NbRbF₃ (Pm-3m) by DFT (PBE) (remark: doubtful: a missing or small moment may come from starting with too little spin, or none) => D_calc 4.733 g/cm^3, avg. NN distance r_NN 2.358 angstrom, lattice parameter a 4.355 angstrom, average distance from the Nb site to its 6 nearest neighbors 2.177 angstrom
Al₂RbKGe₂O₈ (P3) by PW91 => computed smallest valence-to-conduction band gap at the same k-point 3.675 eV
GaBP₂ (P-4m2) by MACE-MPA-0 (machine-learned potential) => atomic volume 15.6 Å³/atom
Ti₃SrBa₂O₉ (P4/mmm), uniaxial strain ∥ [001]: +1%, transverse dimensions constant by rigid-ion Morse (force field) => ΔE vs. the undeformed cell 0.879 meV atom⁻¹, axial stress under uniaxial loading (tensile positive) 2.213 GPa
litharge (lead monoxide) by MACE-MPA-0+D3(BJ) (machine-learned potential) => atomic volume 20.9 Å³/atom; vs expt.: volume = 19.64 Å³/atom (diffraction)
KSr2AsCl2 (P-6m2) by DFT (PBEsol) => effective mass of electrons 0.25 m₀
Rb2EuNb2O7 (I4/mmm) by PBE+U => heat of formation -2.93 eV atom⁻¹
FeMnGe₂ (P2₁) by DFT (PBE) => lattice parameter a 4.709 angstrom, cell parameter along the b axis 4.713 angstrom, length of lattice vector c 4.714 angstrom, D_calc 8.127 g/cm^3, avg. NN distance r_NN 2.389 angstrom, angle between the a and c axes of the conventional cell 90.40 °
Bi2AuCuS4 (Pm), +1.5% biaxial strain in the (001) plane, other dimensions held by DFT (PBEsol) => avg. NN distance r_NN 2.477 angstrom, smallest first-neighbour distance of bismuth 2.753 angstrom, distance from Bi to its farthest first-shell neighbor 3.445 angstrom
GaCoDy₃Se₇ (P6₃) by DFT (PBE) => atomic volume 23.2 Å³/atom
Fe₂HfBaSi₂ (P4mm), under biaxial strain of +1.6% in the (100) plane by SevenNet-0 (machine-learned potential) => ΔE vs. the undeformed cell 3.060 meV atom⁻¹, direction-averaged in-plane stress σ_ip (positive for tension) 1.508 GPa
ZnCdO₂ (Cm), under biaxial strain of +1% in the (001) plane by PET-MAD-S 1.6 (machine-learned potential) => ΔE vs. the undeformed cell 0.538 meV atom⁻¹, direction-averaged in-plane stress σ_ip (positive for tension) 0.620 GPa
P₂TeO₈ (Pnnm) by DFT (PBE) => heat of formation -1.51 eV atom⁻¹
FeTeO₄ (Cmmm) by DFT-LDA (remark: not the ground state) => magnetic moment per atom 0.69 μ_B/atom
Bi₃SbSeTe₅ (Pm) by PET-MAD-S 1.6+D3(BJ) (machine-learned potential) => atomic volume 33.4 Å³/atom
Li8HfO6 (R-3) by DFT (PBEsol) => computed VBM–CBM gap 5.49 eV
beta-HgS (F-43m) by r2SCAN meta-GGA => D_calc 7.379 g/cm^3, avg. NN distance r_NN 2.571 angstrom, lattice parameter a 5.938 angstrom, average distance from the S site to its 4 nearest neighbors 2.571 angstrom; vs expt.: density = 7730 kg/m³ (β, 298 K), a = 5.841 Å (zincblende, 298 K)
Er2Mn3Sb3O14 (C2/m) by PBE+U => lattice parameter a 12.29 angstrom, cell parameter along the b axis 7.327 angstrom, length of lattice vector c 7.254 angstrom, angle between the a and c axes of the conventional cell 123.8 °
V₂TiWSi₄ (Pmm2), under biaxial strain of -1.5% in the (100) plane by DFT (PBEsol) => lattice parameter a 3.081 angstrom, cell parameter along the b axis 7.691 angstrom, length of lattice vector c 4.556 angstrom, D_calc 6.859 g/cm^3, avg. NN distance r_NN 2.511 angstrom, smallest first-neighbour distance of vanadium 2.475 angstrom
SrPbBi4O8 (Amm2) by MACE-MPA-0 (machine-learned potential) => atomic volume 17.5 Å³/atom
epsilon-cobalt monosilicide by PET-MAD-S 1.6 (machine-learned potential) => longitudinal wave speed c_L in a polycrystal 7.355 km s⁻¹, aggregate shear-wave velocity V_S 4.176 km s⁻¹, elastic Debye temperature θ_D 631.5 K; vs expt.: Debye temperature = 625 K (single crystal, from elastic constants, from measured low-temperature elastic constants)
ZrHfN₂ (C2/m) by DFT (PBEsol) => smallest first-neighbour distance of zirconium 2.269 angstrom, distance from Zr to its farthest first-shell neighbor 2.291 angstrom
InB₄N₅ (R3m) by DFT (PBE) (remark: doubtful) => electronic DOS in a window of about ±0.2 eV centered on the Fermi energy 0.159 states/eV per atom
Ni3Cu3Sn2 (Pmm2) by MACE-MPA-0 (machine-learned potential) => atomic volume 13.6 Å³/atom